{"compound": "Zn2Cd2Se3Te", "space_group": "Pm", "method": "evGW0@r²SCAN", "calculated band-gap energy [eV]": 1.4}
{"compound": "CaAg4P2", "space_group": "Cmmm", "method": "HSE", "calculated band-gap energy [eV]": 0.0}
{"compound": "Rb3Bi3Te2SSe3", "space_group": "Cm", "method": "DD-RSH-CAM", "calculated band-gap energy [eV]": 1.7}
{"compound": "TiTaNb6", "space_group": "Amm2", "method": "GGA-PBEsol", "calculated band-gap energy [eV]": 0.0}
{"compound": "Cd3Zn2Se2Te3", "space_group": "R3m", "system": "(0001) plane strained biaxially by +1.5%", "method": "M06-SX", "calculated band-gap energy [eV]": 1.3}
{"compound": "SnPtS2TeSe", "space_group": "C2/m", "system": "uniaxial [010] strain of -1.2%", "method": "HSE06+D3(BJ)", "calculated band-gap energy [eV]": 1.1}
{"compound": "Ba2SiS4", "space_group": "Ama2", "system": "on the lattice of Sr2SiS4", "method": "DD-RSH-CAM", "calculated band-gap energy [eV]": 4.7}
{"compound": "InGaPSb", "space_group": "Pmm2", "method": "HSE", "calculated band-gap energy [eV]": 0.3}
{"compound": "α-cadmium sulfate", "space_group": "Pmn21", "system": "at p = 8 GPa", "method": "r²SCAN+rVV10", "calculated band-gap energy [eV]": 4.4}
{"compound": "germanium phosphide (GeP)", "space_group": "P-6m2", "lab value": "GeP (C2/m): band gap 0.9 eV", "method": "HSE06+D3(BJ)", "calculated band-gap energy [eV]": 0.0}
{"compound": "NaCuHgSnSSe3", "space_group": "P1", "method": "HISS+SOC", "calculated band-gap energy [eV]": 1.3}
{"compound": "MnRe2FeB4", "space_group": "Pm", "method": "AM05", "calculated band-gap energy [eV]": 0.0}
{"compound": "half-Heusler ScPdSb", "space_group": "F-43m", "lab value": "band gap 0.23 eV", "method": "mBEEF", "calculated band-gap energy [eV]": 0.4}
{"compound": "InSc2AlSb4", "space_group": "R3m", "system": "fixed InGa2AlSb4 cell", "method": "r²SCAN", "calculated band-gap energy [eV]": 0.8}
{"compound": "InGa3P4", "space_group": "R3m", "system": "fixed InGa3As4 cell", "method": "TPSS", "calculated band-gap energy [eV]": 0.5}
{"compound": "GaSiO3", "space_group": "P-31m", "system": "sheared by +2.25% between the [0001] and [11-20] axes", "method": "HSE", "calculated band-gap energy [eV]": 5.4}
{"compound": "ZrMoAl6", "space_group": "P4/mmm", "method": "GGA-PBEsol", "calculated band-gap energy [eV]": 0.0}
{"compound": "B2 MnZn", "method": "HISS", "calculated band-gap energy [eV]": 0.0}
{"compound": "BaCaTe2", "space_group": "R3m", "system": "fixed BaSrTe2 cell", "method": "rev-vdW-DF2", "calculated band-gap energy [eV]": 1.7}
{"compound": "3R-tantalum disulfide", "system": "(0001) plane strained biaxially by +2%", "method": "HSE06+D3(BJ)", "calculated band-gap energy [eV]": 0.0}
{"compound": "SrCu2Se2", "space_group": "I4/mmm", "system": "fixed SrCu2S2 cell", "method": "optPBE-vdW", "calculated band-gap energy [eV]": 0.8}
{"compound": "Hg7Se6Te", "space_group": "R3m", "method": "HSE12", "calculated band-gap energy [eV]": 0.0}
{"compound": "PtRh3", "space_group": "P4/mmm", "method": "GGA-PBEsol", "calculated band-gap energy [eV]": 0.0}
{"compound": "Ga3SbS3", "space_group": "Cm", "method": "LDA", "remark": "doubtful: the gap is so narrow that the bands may be crossed or inverted", "calculated band-gap energy [eV]": 0.1}
{"compound": "Hg2Ge2P3As", "space_group": "C2", "method": "N12", "calculated band-gap energy [eV]": 0.0}
{"compound": "chalcopyrite GaAlAs2", "space_group": "I-42d", "method": "optB88-vdW", "calculated band-gap energy [eV]": 0.9}
{"compound": "GaAl2N2Sb", "space_group": "I-4m2", "system": "fixed GaAl2N2As cell", "method": "r²SCAN", "calculated band-gap energy [eV]": 0.0}
{"compound": "Gd3Cu2AgO6", "space_group": "C2/m", "method": "HSE", "calculated band-gap energy [eV]": 3.7}
{"compound": "BeMg2Zn2Te5", "space_group": "R3m", "system": "uniaxial [1-100] strain of -1.2%", "method": "DSH", "calculated band-gap energy [eV]": 3.1}
{"compound": "rhombohedral molybdenum diboride", "system": "at p = 5 GPa", "lab value": "MoB2 (hexagonal, P6/mmm) at ambient pressure: band gap 0 eV (metallic, no gap)", "method": "HSE12s", "calculated band-gap energy [eV]": 0.0}
{"compound": "PdP2O6", "space_group": "Pmna", "system": "uniaxial [100] strain of -1.5%", "method": "r²SCANh", "calculated band-gap energy [eV]": 3.3}
{"compound": "Ba2Sc2AsP", "space_group": "Imma", "method": "r²SCAN+rVV10", "calculated band-gap energy [eV]": 0.0}